DFT results

Calculations on Ag2Cu2Al5In3 intermetallic (Fmm2) with HISS yield a theoretical E_g of 0.00 eV. Calculations on vanadium sulfide (V3S2) (I4/mmm) (under an applied pressure of 1.5 GPa) with HSE06+D3(BJ) yield an average DOS within approximately ±0.2 eV of the Fermi level of 0.354 states/eV per atom. Calculations on magnesium zinc mercury sulfide (MgZnHg2S4) (I-42m) with HISS yield a theoretical E_g (direct) of 2.317 eV, a hole eff. mass (directional harmonic avg.) of 0.400 m_e, a G_Hill of 22.97 GPa, a polycrystalline Young's modulus (Hill) of 61.96 GPa, a second-order elastic constant C11 of 87.75 GPa and a second-order elastic constant C12 of 59.54 GPa. With MACE-MPA-0 (machine-learned potential), we obtain for MgAgInGa intermetallic (Cm) a K_0 of 46 GPa. With HSE06, we obtain for In2Al2NP3 (Pmm2) (uniaxial [010] strain of +1.5%) a theoretical E_g (direct) of 0.889 eV, an E_strain of 1.877 meV/atom and a uniaxial stress (tension positive) of 2.005 GPa. With optB88-vdW, we obtain for gallium aluminum arsenide (GaAlAs2) (C2/m) (remark: doubtful: it includes the strain energy of another functional's geometry) a heat of formation of -0.26 eV per atom. Calculations on D022 WNi3 with r2SCAN yield a heat of formation of -0.04 eV per atom. With PBEsol, we obtain for iron cobalt nickel nitride (FeCo2NiN) (P4/mmm) a V/N of 10.0 Å³/atom. With r2SCAN, we obtain for titanium indium oxide (Ti3InO) (Cmmm) an electrical resistivity at 300 K of 59.6 uOhm cm. With r2SCAN, we obtain for BaZnO2 (barium zincate) (Cmcm) (biaxially strained by +3% in the (010) plane, cell otherwise fixed) an E_strain of 17.57 meV/atom and an average in-plane stress (σ_xx + σ_yy)/2 (tensile > 0) of 5.938 GPa. With HSE06, we obtain for cubic mercury telluride (F-43m) (under an applied pressure of 4 GPa) a theoretical E_g of 0.16 eV. Experimentally, HgTe (F-43m) at ambient pressure has a band gap of 0 eV (a semimetal, at an unstated temperature). With SevenNet-0 (machine-learned potential), we obtain for V6RuPd intermetallic (Pm-3) (remark: without LO-TO splitting) a highest phonon wavenumber at q = 0 (without LO–TO splitting) of 252 cm-1. With PET-OMAD-S+D3(BJ) (machine-learned potential), we obtain for K2Na2Cu4Te3Se (Cm) a heat of formation of -0.49 eV per atom. Calculations on VAu4 intermetallic (I4/mmm) with LDA yield a V/N of 15.8 Å³/atom. With OFR2, we obtain for molybdenum aluminum boride (MoAlB4) (P6/mmm) (uniaxial [1-100] strain of -2.4%) a V/N of 8.5 Å³/atom. Calculations on O1-nickel dioxide (strained +2.4% in shear between [1-100] and [0001]) with PBEsol+DMFT yield a max. long-lived d moment (PM state) of 0.000 μB and a largest instantaneous d-shell magnetic moment of 1.191 μB. Calculations on LaBN2 (R-3m) (-2.25% biaxial strain in the (10-10) plane, other dimensions held) with r2SCAN yield a mean nearest-neighbour (NN) spacing of 1.622 Å, a shortest B–neighbor distance in the first coordination shell of 1.329 Å and a longest B bond length in the first coordination shell of 1.329 Å. With PBE0, we obtain for SiC (silicon carbide) (P4_2/mnm) (uniaxial [100] strain of -1%) a theoretical E_g of 3.71 eV. When unstrained SiC (α, P63mc) is measured, the band gap is 2.99 eV (300 K, indirect). Calculations on InS (indium monosulfide) (Pnnm) (+1% (100) biaxial strain) with PBEsol yield a static dielectric constant κ of 20.1. Calculations on Mg5Se2Te3 (I-4m2) with PET-OMAD-S (machine-learned potential) yield a K_0 of 39 GPa. With TM, we obtain for yttrium nickel germanide (YNiGe) (P4/nmm) (remark: doubtful: it includes the strain energy of another functional's geometry) a heat of formation of -0.81 eV per atom. Calculations on Ruddlesden-Popper Rb3Cd2Cl7 with HSE06 yield a heat of formation of -1.69 eV per atom. With HSE06, we obtain for hafnium titanium nitride (Hf2TiN2) (R-3m) (strained +2.25% in shear between [0001] and [1-100]) a theoretical E_g of 0.00 eV. Calculations on Heusler ZrAu2In (Fm-3m) with WC (remark: without LO-TO splitting) yield a highest phonon wavenumber at q = 0 (without LO–TO splitting) of 143 cm-1. Calculations on GeS2 (germanium disulfide) (I-42d) with HISS yield a theoretical E_g of 4.34 eV. Experimentally, GeS2 (amorphous) has an optical gap of 3.07 eV. With HSEsol, we obtain for RbCrF6 (R-3) (-3.6% biaxial strain in the (0001) plane, other dimensions held) a theoretical E_g of 2.76 eV. Calculations on RhCdAuZn3 intermetallic (I4/mmm) with PBEsol yield an average DOS within approximately ±0.4 eV of the Fermi level of 0.288 states/eV per atom, a max. Γ phonon freq. (computed cell) of 237.9 cm-1 and a mixing energy relative to RhAu2Zn3 and RhCd2Zn3 in the P4/mmm structure of -21.01 meV/atom. With M06-2X, we obtain for Al4P2AsSb (Amm2) (+1.5% (001) biaxial strain) a theoretical E_g (direct) of 3.484 eV. Calculations on indium gallium telluride (InGaTe3) (Cmc2_1) with HSE06+D3(BJ) yield a lowest ω_opt(Γ) (< 0 if imaginary) of 28.27 cm-1. With PBEsol, we obtain for In2Al2SbAs3 (P-4m2) (uniaxial [001] strain of -1.5%) a lowest ω_opt(Γ) (< 0 if imaginary) of 34.37 cm-1. With SCAN+rVV10, we obtain for YSH (P6_3/mmc) (biaxially strained by +2% in the (11-20) plane, cell otherwise fixed) an E_strain of 7.194 meV/atom and an average in-plane stress (σ_xx + σ_yy)/2 (tensile > 0) of 4.399 GPa. Calculations on RhAlF6 (R-3) with HISS yield a theoretical E_g (direct) of 5.687 eV and a hole eff. mass (directional harmonic avg.) of 3.903 m_e.